DFT results

PET-MAD-S 1.6 (machine-learned potential) run on Y5InN6 (space group P2/m) finished: atomic volume = 14.4 Å³ per atom
r²SCAN+rVV10 run on monoclinic BiHg3I3 (space group No. 6) finished: atomic volume = 39.0 Å³ per atom
r²SCAN+SOC run on hexagonal CuSrSi (space group No. 194) finished: atomic volume = 22.6 Å³ per atom
PBEsol run on tetragonal AlIn2YN4 (space group No. 139) finished: atomic volume = 12.1 Å³ per atom
r2SCAN run on triclinic CrCa2P3 (space group No. 2) finished: atomic volume = 20.5 Å³ per atom
r2SCAN run on hexagonal PtUSb (space group No. 194) (remark: doubtful: this method may have relaxed the cell to another structure than the given one) finished: atomic volume = 20.9 Å³ per atom
r2SCAN run on tetragonal Al3Cu2Pt (space group No. 123) finished: atomic volume = 13.5 Å³ per atom
CHGNet 0.3.0 (machine-learned potential) run on trigonal ordered LiVSe0.5Te1.5 (space group No. 156), under an applied pressure of 4 GPa finished: atomic volume = 19.7 Å³ per atom
r2SCAN run on Ruddlesden–Popper TiLiLaO4, under an applied pressure of 9 GPa finished: atomic volume = 11.9 Å³ per atom; vs lab value: TiLiLaO4 (P4/nmm) at ambient pressure: volume 12.28 Å³/atom (diffraction)
PBEsol run on monoclinic Na2CN2 (space group No. 12), (001) in-plane biaxial strain of +1% finished: atomic volume = 13.0 Å³ per atom
TPSSh run on tetragonal ordered Cs0.5K0.5HI2 (space group No. 97) finished: atomic volume = 41.8 Å³ per atom
PBEsol run on monoclinic WHfO5 (space group No. 12), +1% strain applied along the [001] axis finished: atomic volume = 14.1 Å³ per atom
PBEsol run on MgPd4Ag4 (space group I4/mmm) finished: atomic volume = 15.6 Å³ per atom
rigid-ion Morse (force field) run on rhombohedral Al10MgO16 (space group No. 160) finished: atomic volume = 9.0 Å³ per atom
mBEEF run on Nb2Co3Cu (space group R-3m) finished: atomic volume = 12.4 Å³ per atom
PBEsol run on trigonal CrWSi4C6 (space group No. 156) finished: atomic volume = 10.9 Å³ per atom
r2SCAN run on tetragonal Cr8Ta (space group No. 139) finished: atomic volume = 12.0 Å³ per atom
r2SCAN run on CdHg3BeTe5 (space group R3m) finished: atomic volume = 32.9 Å³ per atom
HSE06 run on hexagonal Sn5Ba (space group No. 191) finished: atomic volume = 30.1 Å³ per atom
r2SCAN run on orthorhombic W3Ta2N5 (space group No. 38), (001) in-plane biaxial strain of -1% finished: atomic volume = 10.3 Å³ per atom
r2SCAN run on tetragonal FeCuCaGe2 (space group No. 119) (remark: not the ground state; doubtful) finished: atomic volume = 17.4 Å³ per atom
rev-vdW-DF2 run on trigonal TiTaSe4 (space group No. 164) finished: atomic volume = 21.6 Å³ per atom
AM05 run on hexagonal CrLiRbO4 (space group No. 173) finished: atomic volume = 17.0 Å³ per atom; vs lab value: volume 16.89 Å³/atom (diffraction)
PBEsol run on rhombohedral HgRb2Cs2Sb2 (space group No. 166), (0001) in-plane biaxial strain of +1% finished: atomic volume = 51.4 Å³ per atom